| Crystal | Symmetry | System | Method | Atomic volume [Å³ per atom] | lab value |
|---|---|---|---|---|---|
| In2NS | R-3m | - | PET-OMat-S (machine-learned potential) | 17.5 | - |
| Ga2Zn | P4/mmm | - | GGA-PBE | 18.3 | - |
| In4PSb3 | P-43m | - | MACE-MPA-0 (machine-learned potential) | 33.5 | - |
| GeO8Si3 | C2 | +4.5% equibiaxial strain in (001) | GGA-PBE | 16.6 | - |
| wurtzite CdSe | P63mc | - | GGA-PBE | 29.6 | volume 28.05 Å³/atom (diffraction) |
| PdSi (palladium monosilicide) | P2_13 | - | GGA-PBEsol | 14.1 | PdSi (Pnma): volume 14.65 Å³/atom (diffraction) |
| GeNiRuSi | P2_1 | -0.5% uniaxial strain parallel to [010] | GGA-PBE | 13.1 | - |
| ScTiBiAlO6 | R3 | +1.6% biaxial strain in the (0001) plane | CHGNet 0.3.0 (machine-learned potential) | 11.9 | - |
| D022 tantalum trialuminide | - | -2% uniaxial strain parallel to [001] | vdW-DF-C09 | 15.6 | unstrained TaAl3 (I4/mmm): volume 15.75 Å³/atom (293 K, diffraction) |
| Hg4S7SeZn4 | P3m1 | -3% uniaxial strain parallel to [0001] | Stillinger-Weber (force field) | 22.6 | - |
| Hg8S2Se3Te3 | Pm | - | GGA-PBE | 32.1 | - |
| GeO2 (germania) | Cc | - | GGA-PBE | 16.9 | GeO2 (P42/mnm): volume 9.20 Å³/atom (diffraction) |
| Al2O3 (aluminum oxide) | R-3 | +2% uniaxial strain parallel to [0001] | rigid-ion Morse (force field) | 8.7 | unstrained Al2O3 (R-3c): volume 8.50 Å³/atom (diffraction) |
| CHfN5Nb5 | P3m1 | at p = 8 GPa | GGA-PBEsol | 10.5 | - |
| AlB3N4 | Imm2 | at 1.5 GPa | r2SCAN+D3(BJ) | 9.7 | - |
| Sb2Te3 | R-3m | at 4.5 GPa | PBE+D3(BJ) | 29.0 | Sb2Te3 (R-3m) at ambient pressure: volume 31.24 Å³/atom (diffraction) |
| Ge2HfO8Zr | I-4 | +0.5% uniaxial strain parallel to [110] | PET-MAD-S 1.6 (machine-learned potential) | 10.4 | - |
| Ni2PdPtSi4 | Pm | - | r2SCAN meta-GGA | 13.5 | - |
| NiSn2Zn | P-3m1 | -2% equibiaxial strain in (0001) | SevenNet-l3i5 (machine-learned potential) | 19.5 | - |
| CoNi4Si10 | I4/mmm | - | GGA-PBE | 13.3 | - |
| AuCuSn2 | R3 | - | RPBE | 22.7 | - |
| MgO2Zn | C2/m | +3% uniaxial strain parallel to [010] | MACE-MPA-0 (machine-learned potential) | 10.1 | - |
| Pt3Se4Te2 | C2/m | at p = 1.5 GPa | GGA-PBE | 22.3 | - |
| half-Heusler titanium cobalt antimonide | - | - | LAK | 17.3 | - |